Computed values

A Ge substitutional on N in rhombohedral MnCN2 (space group R-3m, #166) (1/16 substitution) was studied in r²SCAN, where its calculated widest gap near the Fermi level equals 0.726 eV and its calculated gap between filled and empty levels equals 0.000 eV. In experiments on undoped MnCN2 (R-3m), the band gap is 3.4 eV (powder, 295 K, N K-edge X-ray emission and absorption). Within HSE12s, the (010) surface of SrMgAgAl2 (space group Imm2) (4.5 Å film) is found to have a work function of 3.0 eV. The (110) surface of SnPtO4 (space group I41md) (6.9 Å film) was studied in DFT-LDA (remark: doubtful: it includes the strain energy of another functional's geometry), where its surface energy equals 1.9 J/m2. orthorhombic Ti3SiO (space group Cmcm, #63) was studied in SevenNet-l3i5 (machine-learned potential), where its bulk modulus equals 168 GPa. Within GGA-PBEsol, a neutral As interstitial in orthorhombic Al8P7As (space group Amm2, #38) (32 atoms/cell) is found to have a calculated gap between filled and empty levels of 0.000 eV. orthorhombic Hg3Cd2S3Se2 (space group Imm2, #44) was studied in HSE, where its calculated band gap equals 0.7 eV. Within HSE, monoclinic Ga3Co4Hf2 (010) (space group C2/m, #12) (4.3 Å slab) (remark: doubtful: it includes the strain energy of another functional's geometry) is found to have a surface energy of 1.6 J/m2. A neutral S interstitial in orthorhombic Hg2Cd2MgS5 (space group Imm2, #44) (30-atom cell, μi = μi(pure element)) was studied in GAM (remark: doubtful: it includes the strain energy of another functional's geometry), where its formation energy equals 1.9 eV. monoclinic WMoO4F4 (space group C2/m, #12) was studied in rev-vdW-DF2, where its formation energy equals -2.4 eV/atom. monoclinic SnSiGe2Se8 (space group C2, #5) was studied in RS-DDH, where its calculated band gap equals 2.8 eV. The (110) surface of NbPt2 (space group I4/mmm) (11.9 Å film) was studied in rVV10 (remark: doubtful: it includes the strain energy of another functional's geometry), where its surface energy equals 1.9 J/m2. Within SevenNet-0 (machine-learned potential), triclinic SrTeH2F4 (space group P-1, #2) (remark: doubtful: the cell and its end members may not have kept one structure) is found to have an energy of mixing from SrTeF6 and SrTeH6 in the C2/m structure of -73.44 meV/atom. trigonal Pb6Se5Te (space group P-3m1, #164) was studied in GGA-PBEsol, where its formation energy equals -0.5 eV/atom. Within rMS-RPBEl, a neutral Hf interstitial in hexagonal Hf4GeC2S (space group P-6m2, #187) (32-atom cell, μi = μi(pure element)) (remark: doubtful: it includes the strain energy of another functional's geometry) is found to have a formation energy of 2.4 eV. A C substitutional on P in hexagonal WPdP2 (space group P63/mmc, #194) (1/16 substitution) was studied in r²SCAN+SOC, where its density of states within about 0.4 eV of the Fermi level equals 0.254 states/eV per atom. A Ga substitutional on In in tetragonal InNb3 (space group P4/mmm, #123) (1/8 substitution) was studied in r²SCAN, where its lattice constant a equals 3.434 Å, its lattice constant c equals 6.322 Å, its mean distance from the doped site to its 14 nearest neighbours equals 3.098 Å and its change in volume per atom equals -1.127 %. rhombohedral Pt3MnO8 (space group R-3m, #166) was studied in DFT-LDA (remark: not the ground state; doubtful), where its electron effective mass equals 1.29 m_e. A Ru substitutional on vanadium in trigonal VTi2Hf3N6 (space group P3m1, #156) (1/4 substitution) was studied in r²SCAN, where its density of states within about 0.4 eV of the Fermi level equals 0.386 states/eV per atom, its spin polarisation near the Fermi level equals 17.76 %, its net spin moment of the cell equals 6.448 μB and its largest spin moment on one atom equals 1.716 μB. A neutral Pt vacancy in PtPd4Cu3 (space group Pmma) (32-atom cell, from the pure elements) was studied in PET-MAD-S 1.6 (machine-learned potential), where its formation energy equals 1.4 eV. The neutral vanadium vacancy in cubic VRbN2 (space group Fd-3m, #227) (32 atoms/cell) was studied in r²SCAN, where its mean outward shift of the defect site's first shell of neighbours equals 0.134 Å and its largest shift of a host atom equals 0.551 Å. The (010) surface of CrPd2Au6 (space group C2/m) (6.0 Å film) was studied in HSE (remark: not the ground state), where its work function equals 4.9 eV. A sheet of orthorhombic CoFePI (space group Pmm2, #25) (1 layer thick) was studied in GGA-PBEsol, where its density of states within about 0.2 eV of the Fermi level equals 0.645 states/eV per atom. The neutral In vacancy (site 1 of 3) in rhombohedral Ga5In3P6As2 (space group R3m, #160) (48-atom cell, μi = μi(pure element)) was studied in r²SCAN, where its formation energy equals 3.9 eV. A Co substitutional on Ga in D019 GaFe3 (space group P63/mmc, #194) (1/6 substitution) was studied in rMS-RPBEl, where its density of states within about 0.4 eV of the Fermi level equals 0.746 states/eV per atom, its spin polarisation near the Fermi level equals -49.27 %, its net spin moment of the cell equals 45.33 μB and its largest spin moment on one atom equals 2.537 μB.